1. BaPtCu in P-6m2, on the lattice of BaPtZn: PBEsol resistivity from phonons at 300 K (in the basal plane) 9.948 μΩ cm, resistivity from phonons at 300 K (along c) 31.81 μΩ cm, electron-phonon coupling constant λ 0.163, electrons' mean free path at 300 K 15.89 nm
2. CaMg2Y3Te3Se3 in #8: MACE-MPA-0 (machine-learned potential) shear modulus (Hill average) 24.94 GPa, Young's modulus (Hill average) 64.63 GPa, highest zone-centre vibration of the computed cell 190.8 cm⁻¹, energy of mixing from CaYTeSe and MgYTeSe in the R3m structure 4.509 meV/atom, Poisson's ratio (Hill average) 0.296, longitudinal speed of sound in a polycrystal 4.088 km/s
3. 2H-SiC in P63mc, +2.4% shear strain between [11-20] and [1-100]: GFN1-xTB (tight binding) energy relative to the unstrained cell 2.792 meV/atom, shear stress 3.294 GPa
4. LuGeNO2 in Imma, on the lattice of LaGeNO2: PBEsol (remark: without LO-TO splitting) top optical phonon 641 cm-1
5. TiAl2 in #65, -1% isotropic strain within the (100) plane: r2SCAN+D3(BJ)-ATM calculated band gap 0.00 eV
6. YScSe2 in #123: HSE06 energy of formation -1.82 eV/atom
7. Hf3Zr in #187: r2SCAN-L energy of formation 0.00 eV/atom
8. PtTe in #166, ε_[1-100] = +2.4%, uniaxial: rVV10 volume 24.5 Å³/atom; vs measured: unstrained PtTe (R-3m): volume 22.65 Å³/atom (diffraction)
9. TiAu2 in #139, ε_[100] = +0.8%, uniaxial: MACE-MPA-0 (machine-learned potential) (remark: without LO-TO splitting) top optical phonon 201 cm-1
10. CdTiTeO6 in #149: r2SCAN static permittivity 15.8
11. K2AuBi in #63: r2SCAN static permittivity 14.3
12. Cs2RbAsF6 in #225: PET-MAD-S 1.6 (machine-learned potential) lowest optical phonon at the zone centre (negative if imaginary) -64.56 cm⁻¹
13. NaAgSe in #216: PBEsol energy of formation -0.53 eV/atom
14. TaTi2SiC4 in P3m1: r2SCAN+rVV10 density of states within about 0.2 eV of the Fermi level 0.327 states/eV per atom
15. BeZn3Se3Te in #156: WC calculated band gap 0.64 eV
16. Ga4Al4TeSe7 in #156: HSE06+D3(BJ) calculated smallest direct gap 1.897 eV, hole mass (harmonic mean over directions) 0.279 m_e, shear modulus (Hill average) 22.67 GPa, Young's modulus (Hill average) 56.31 GPa, elastic constant C11 102.8 GPa, elastic constant C12 27.57 GPa
17. Al4Se3S3 in #8, ε_[001] = -0.5%, uniaxial: EV93 calculated band gap 1.88 eV
18. SrBa3S4 in P4/mmm: r2SCANh calculated smallest direct gap 3.170 eV
19. La3TaO7 in C2221: r2SCAN volume 15.2 Å³/atom
20. NaAgS in Cmme: PBEsol lowest optical phonon at the zone centre (negative if imaginary) 34.08 cm⁻¹, mean electronic relative permittivity 4.649, long-wavelength refractive index (mean over directions) 2.156
21. Hf4PtPd in #123, ε_[001] = -2.4%, uniaxial: LDA density of states within about 0.2 eV of the Fermi level 0.528 states/eV per atom
22. InGaAl2P4 in #38: GFN1-xTB (tight binding) volume 22.7 Å³/atom
23. MnCo2Ga3 in #123, ε_biax = -3.6% in the (110) plane, all other strains zero: r2SCAN net moment 0.42 μB/atom
24. Sr3Sc4O9 in #148: r2SCAN volume 13.7 Å³/atom